In experiments on CaCl2 (Pnnm), the band gap is 10.5 eV (single crystal, XPS and quantum yield). orthorhombic calcium chloride (Pnnm, no. 58) was studied in HSE06@PBE, where its calculated minimum direct band gap equals 7.219 eV.

BaLaGaO₄ (I4mm, no. 107) (uniaxial strain ε = -1.5% along [001]) was studied in HSE06@PBE, where its calculated minimum direct band gap equals 5.122 eV.

sulphur (S) (P3₂21, no. 154) was studied in r²SCAN+rVV10, where its calculated minimum direct band gap equals 2.547 eV.

aluminium niobate (AlNbO₄) (P4̄m2, no. 115) was studied in B3LYP, where its calculated minimum direct band gap equals 3.814 eV.

Within HSEsol, Sc₂InGaSe₆ (R3, no. 146) is found to have a calculated minimum direct band gap of 1.616 eV.

Within DFT (PBEsol), MgAg₂SiS₄ (I4̄, no. 82) is found to have a calculated minimum direct band gap of 1.899 eV.

Within PBE0@PBE, glaserite K₃NaS₂O₈ ((101̄0)-plane biaxial strain: +1.2%) is found to have a calculated minimum direct band gap of 8.206 eV.

Within PBE0, Pb₃ZrSn₂O₉ (P3̄m1, no. 164) is found to have a calculated minimum direct band gap of 4.753 eV.

RbLuSeTe (Pmm2) (on the lattice of CsLuSeTe) was studied in HSE06@PBE, where its calculated minimum direct band gap equals 2.125 eV.

In the lab, SiO2 (P42/mnm) at ambient pressure shows an optical gap of 8.75 eV (single crystal, 290 K, optical absorption threshold). Within PBE+D3(BJ), stishovite (SiO2) (P42/mnm) (at 4 GPa) is found to have a calculated minimum direct band gap of 5.549 eV.

ZrSiC₂ (P6₃mc, no. 186) was studied in r2SCAN meta-GGA, where its calculated minimum direct band gap equals 0.933 eV.

WSe3 (P4/mbm) (+1.5% biaxial strain in the (001) plane) was studied in DFT (PBEsol) (remark: doubtful: the gap is so narrow that the bands may be crossed or inverted), where its calculated minimum direct band gap equals 0.389 eV.

Experiment gives unstrained LiF (Fm-3m) a band gap of 13.7 eV (single crystal, direct). Within GW (G0W0 from PBE), wurtzite lithium fluoride ((0001)-plane biaxial strain: +2%) is found to have a calculated minimum direct band gap of 11.81 eV.

Within PBEsol0, SiGe₃ (P3m1, no. 156) ((0001)-plane biaxial strain: -0.75%) is found to have a calculated minimum direct band gap of 1.774 eV.

As measured, BaZrO3 (Pm-3m) has a smallest direct gap of 4.86 eV (cubic perovskite, UV-visible transmittance). cubic perovskite BZO was studied in GW (G0W0 from PBEsol), where its calculated minimum direct band gap equals 4.949 eV.

GaB₃N₃P (Pmm2, no. 25) was studied in DFT-LDA, where its calculated minimum direct band gap equals 1.541 eV.

Within PBE0, InGa₃Se₄ (P3m1, no. 156) is found to have a calculated minimum direct band gap of 2.052 eV.

Ca₂OTe (R3̄m, no. 166) was studied in DFT (PBEsol), where its calculated minimum direct band gap equals 0.548 eV.

Experiment gives unstrained MgSiO3 (enstatite, Pbca) a band gap of 8.8 eV (300 K, normal-incidence specular reflectance). low clinoenstatite magnesium metasilicate (+3.38% shear deformation between [010] and [001]) was studied in DFT (PBE), where its calculated minimum direct band gap equals 4.670 eV.

When CdGeP2 (I-42d) is measured, the band gap is 1.8 eV (chalcopyrite, 298 K). chalcopyrite CdGeP2 (I-42d) was studied in HSE06@PBE, where its calculated minimum direct band gap equals 1.569 eV.

Experiment gives Sn3N4 (Fd-3m) a band gap of 1.6 eV (powder, soft X-ray absorption and emission spectroscopy). spinel tin(IV) nitride was studied in B3LYP, where its calculated minimum direct band gap equals 2.004 eV.

Si₂As₃PO₁₄ (P1, no. 1) ((001)-plane biaxial strain: +2%) was studied in RPBE, where its calculated minimum direct band gap equals 2.436 eV.

SnZn₂O₃ (P6₃mc, no. 186) was studied in DFT (PBEsol) (remark: doubtful: the gap is so narrow that the bands may be crossed or inverted), where its calculated minimum direct band gap equals 0.376 eV.

Within HSE06@PBE, a freestanding sheet of Sb₂STe₂ (isotropic in-plane strain of +0.75%) is found to have a calculated minimum direct band gap of 1.204 eV.